First-principles data

We ran LDA on monoclinic HgZnB<sub>4</sub>C<sub>2</sub>Si<sub>2</sub> in #6 and found that its volume is 12.6 Å³ per atom.

When rock-salt LuS in Fm-3m is calculated with optB88-vdW, the volume is 19.4 Å³ per atom. In experiments on LuS (Fm-3m), the volume is 19.12 Å³/atom (diffraction).

When orthorhombic Au<sub>3</sub>InO<sub>2</sub> in #51 is calculated with SevenNet-0 (machine-learned potential), the volume is 18.1 Å³ per atom.

We ran PBE on orthorhombic MoW<sub>2</sub>Si<sub>6</sub> in #69 and found that its volume is 13.6 Å³ per atom.

When rock-salt scandium phosphide is calculated with LDA, the volume is 17.6 Å³ per atom. As measured, it has a volume of 18.74 Å³/atom (diffraction).

When CsRb3Na2O6 in Pmm2 is calculated with PBEsol, the volume is 20.2 Å³ per atom.

When monoclinic Si<sub>5</sub>C<sub>3</sub>Ge<sub>2</sub> in #5 is calculated with PET-MAD-S 1.6 (machine-learned potential), the volume is 13.9 Å³ per atom.

When L12 AuPd<sub>3</sub> is calculated with PBEsol, the volume is 15.1 Å³ per atom.

We ran MACE-MPA-0 (machine-learned potential) on rhombohedral ZrLa<sub>4</sub>Si<sub>2</sub>O<sub>12</sub> in #148 and found that its volume is 12.0 Å³ per atom.

We ran PBEsol on wurtzite gallium arsenide and found that its volume is 23.0 Å³ per atom. In the lab, GaAs (F-43m) shows a volume of 22.59 Å³/atom (diffraction).

When monoclinic K<sub>3</sub>Rb<sub>2</sub>Cl<sub>5</sub> in #12 is calculated with PBEsol, the volume is 27.3 Å³ per atom.

When rhombohedral IGZO in #160 is calculated with PET-OMat-S (machine-learned potential), the volume is 12.2 Å³ per atom.

When rhombohedral PdCo in #166 is calculated with MEAM (force field), the volume is 13.2 Å³ per atom.

When cubic Al<sub>3</sub>Cu in #221 is calculated with PBE, the volume is 15.1 Å³ per atom.

We ran MACE-MPA-0+D3(BJ) (machine-learned potential) on Sb2Te3 in R-3m and found that its volume is 31.5 Å³ per atom. In the lab, Sb2Te3 (R-3m) shows a volume of 31.97 Å³/atom (302 K, diffraction).

When orthorhombic Fe<sub>4</sub>SeTe<sub>3</sub> in #42 is calculated with PBE, the volume is 22.9 Å³ per atom.

When monoclinic SnSi<sub>4</sub>GeN<sub>8</sub> in #6 is calculated with PBEsol, the volume is 11.7 Å³ per atom.

When trigonal MoVN<sub>2</sub> in #164 is calculated with PET-OMAD-S (machine-learned potential), the volume is 9.1 Å³ per atom.

When rhombohedral RuIr<sub>3</sub>Se<sub>8</sub> in #148 is calculated with LDA, the volume is 17.9 Å³ per atom.

When rhombohedral Al4C3 in R-3m is calculated with PET-OMAD-S (machine-learned potential), the volume is 11.5 Å³ per atom. In the lab, it shows a volume of 11.42 Å³/atom (diffraction).

When monoclinic ZnMg<sub>2</sub>CdS<sub>3</sub>Se in #8 is calculated with PET-OMAD-S (machine-learned potential), the volume is 23.0 Å³ per atom.

We ran SevenNet-0 (machine-learned potential) on monoclinic TaZrHfN<sub>3</sub> in #5 and found that its volume is 11.6 Å³ per atom.

When cubic cesium cadmium bromide is calculated with PBEsol, the volume is 33.0 Å³ per atom. Experiment gives it a volume of 30.28 Å³/atom (diffraction).

When orthorhombic cesium tetrabromoaluminate in #62 is calculated with PET-OMAD-S (machine-learned potential), the volume is 37.3 Å³ per atom. In the lab, it shows a volume of 38.05 Å³/atom (293 K, diffraction).